First-principles data

DFT (LDA) run on IrMnRhV (space group Pmmm), +3% biaxial strain in the (001) plane finished: volume = 13 Å3/atom
rev-vdW-DF2 run on WS2 (space group P-6m2), at 1 GPa finished: volume = 18 Å3/atom; vs experiment: WS2 (R3m) at ambient pressure: volume 17.74 Å³/atom (diffraction)
DFT (r2SCAN) run on La3N3Ni2P2 (space group I4/mmm) finished: volume = 15 Å3/atom
SG4 run on Cs2NiO6Te (space group P-3m1), at 12 GPa finished: volume = 15 Å3/atom
DFT-PBEsol run on Mo2As2P (space group Amm2) finished: volume = 17 Å3/atom
PET-MAD-S 1.6 (machine-learned potential) run on AgIn3Sb3 (space group I4mm), at 1.5 GPa (remark: doubtful: it relaxed to a cell whose proportions differ from the given one's by over 8%) finished: volume = 25 Å3/atom
rVV10 run on C16H10ZnN4S4 (space group C2) finished: volume = 12 Å3/atom
DFT-PBEsol run on tetragonal Mo2N, +0.8% uniaxial strain along [110] finished: volume = 12 Å3/atom; vs experiment: unstrained Mo2N (I41/amd): volume 11.76 Å³/atom (diffraction)
DFT (r2SCAN) run on CuMn3Pt4 (space group P4/mmm) (remark: not the ground state; doubtful: it relaxed to a cell whose proportions differ from the given one's by over 8%) finished: volume = 15 Å3/atom
vdW-DF-C09 run on CdH2 (space group Pbcn) finished: volume = 11 Å3/atom
DFT (r2SCAN) run on Ge2Pt7V (space group I4/mmm) (remark: doubtful) finished: volume = 16 Å3/atom
EAM (force field) run on Co4NiCu3 (space group R-3m) finished: volume = 11 Å3/atom
DFT (r2SCAN) run on anticotunnite Mg2Si, at 4 GPa finished: volume = 18 Å3/atom; vs experiment: Mg2Si (Fm-3m) at ambient pressure: volume 21.34 Å³/atom (diffraction)
GFN1-xTB (tight binding) run on Ge5Si (space group P21/m) finished: volume = 24 Å3/atom
DFT-PBEsol run on Hf6NO (space group P-3) finished: volume = 17 Å3/atom
MACE-MPA-0 (machine-learned potential) run on Au2GaSn2 (space group Cmc21), -1.2% uniaxial strain along [010] finished: volume = 25 Å3/atom
DFT (r2SCAN) run on AuCu2Sn4 (space group R-3m) finished: volume = 21 Å3/atom
DFT (r2SCAN) run on MgNSc2 (space group P63/mmc) finished: volume = 18 Å3/atom
DFT (r2SCAN) run on B6Mn5 (space group Cmmm), spins ferromagnetic finished: volume = 8 Å3/atom
DFT-PBEsol run on AsHfMn2P (space group P4/mmm) finished: volume = 14 Å3/atom
MACE-MPA-0+D3(BJ) (machine-learned potential) run on AgC4N3 (space group Ima2) (remark: doubtful: it relaxed to a cell whose proportions differ from the given one's by over 8%) finished: volume = 15 Å3/atom
DFT-PBEsol run on YGaPbSi (space group P4/mmm) finished: volume = 21 Å3/atom
DFT (r2SCAN) run on AsO8Sc2V (space group I-4), +2% uniaxial strain along [001] finished: volume = 11 Å3/atom
r²SCAN+D3(BJ) run on Bi7S12Sb (space group Pm) finished: volume = 25 Å3/atom